First-principles data

Task: estimate the DFT-PBEsol result for NbCo2 (Fd-3m) ((111) biaxial strain, ε = -0.5%).
Answer: V/N 12.1 A^3/atom
Measurements on unstrained NbCo2 (Fd-3m) find a volume of 12.95 Å³/atom (diffraction).

Task: estimate the SevenNet-0 (machine-learned potential) result for Sr2SnPbO6 (P4mm).
Answer: V/N 15.0 A^3/atom

Q: What does DFT-PBE give for CoPtPd2Si4 (Pm) (+0.75% uniaxial strain along [001])?
A: The longest Pd bond length in the first coordination shell is 2.904 angstrom and the average Poisson strain is -0.265 %.

Task: estimate the SevenNet-l3i5 (machine-learned potential) result for Al3PAs2 (I-4m2) (remark: without LO-TO splitting).
Answer: ω_max(Γ) 411 cm-1

Task: estimate the DFT-PBE result for Ga4P2AsSb (Amm2) (+3% strain applied along the [100] axis).
Answer: strain energy 6.319 meV/atom and uniaxial stress σ (positive in tension) 2.742 GPa

Q: What does PET-OMat-S (machine-learned potential) give for ScAlGa2N4 (Pm)?
A: The V/N is 12.2 A^3/atom.

Q: What does DFT-PBE give for Ba3B2As4 (P212121) (-1% biaxial strain in the (010) plane)?
A: The hole effective mass (harmonic mean over directions) is 1.172 m0.

Q: What does DFT-r2SCAN give for a two-dimensional structure of Hf3S4Se2 (in-plane strain: -0.75%, biaxial)?
A: The calculated Eg^dir is 1.391 eV.